When K2MnSe2 (space group Ibam) is calculated with DFT (r2SCAN), the energy of formation is -1.30 eV per atom.
We ran r2SCAN+rVV10 on Ga2O4Pb (space group No. 40) and found that its energy of formation is -1.88 eV per atom.
We ran r2SCANh on Bi2Mo2O9 (space group No. 60) and found that its energy of formation is -1.81 eV per atom.
When BMg3N3 (space group No. 194) is calculated with DFT (r2SCAN), the energy of formation is -1.04 eV per atom.
When Ag3Au5 (space group No. 65) is calculated with DFT (r2SCAN), the energy of formation is -0.07 eV per atom.
When N2Sr (space group No. 139) is calculated with r2SCAN+rVV10, the energy of formation is -0.73 eV per atom.
When GaGeSr (space group No. 194) is calculated with DFT (r2SCAN), the energy of formation is -0.64 eV per atom.
We ran DFT (r2SCAN) on Ge3Ti5 (space group No. 193) and found that its energy of formation is -0.75 eV per atom. In experiments on it, the formation enthalpy is -558.4 kJ/mol (powder, 298 K, Knudsen effusion mass spectrometry).
We ran DFT (r2SCAN) on N2YZr (space group No. 166) and found that its energy of formation is -1.97 eV per atom.
We ran hybrid DFT (HSE06) on Ag2AlBSe4 (space group No. 82) and found that its energy of formation is -0.45 eV per atom.
We ran DFT (r2SCAN) on SrAg2O2 (space group I41/amd) and found that its energy of formation is -1.28 eV per atom.
We ran r2SCAN+D4 on PSb (space group No. 160) and found that its energy of formation is 0.09 eV per atom.
When Ca4O10Zr3 (space group No. 61) is calculated with hybrid DFT (HSE06), the energy of formation is -3.37 eV per atom.
We ran DFT (r2SCAN) on NbPd12Sc3 (space group No. 123) and found that its energy of formation is -0.78 eV per atom.
We ran DFT (r2SCAN) on InPd2Te (space group No. 14) and found that its energy of formation is -0.48 eV per atom.
When Bi3GaSe6 (space group No. 160) is calculated with r2SCAN+rVV10, the energy of formation is -0.43 eV per atom.
We ran DFT (r2SCAN) on LiRbSe (space group No. 129) and found that its energy of formation is -1.38 eV per atom.
We ran r2SCAN+U on Cd2Mn3O8 (space group No. 12) and found that its energy of formation is -1.76 eV per atom.
When BiSmSn (space group No. 63) is calculated with r2SCAN+rVV10, the energy of formation is -0.78 eV per atom.
We ran DFT (r2SCAN) on BaGaGe (space group No. 194) and found that its energy of formation is -0.65 eV per atom.
When KAuSe (space group Cmcm) is calculated with r2SCAN+rVV10, the energy of formation is -0.80 eV per atom.
When BaCaGa4O8 (space group No. 44) is calculated with DFT (r2SCAN), the energy of formation is -2.45 eV per atom.
When Hg4S3Se (space group No. 31) is calculated with DFT (r2SCAN), the energy of formation is -0.22 eV per atom.
We ran r2SCAN+rVV10 on Pb2Ti3O8 (space group C2/m) and found that its energy of formation is -2.74 eV per atom.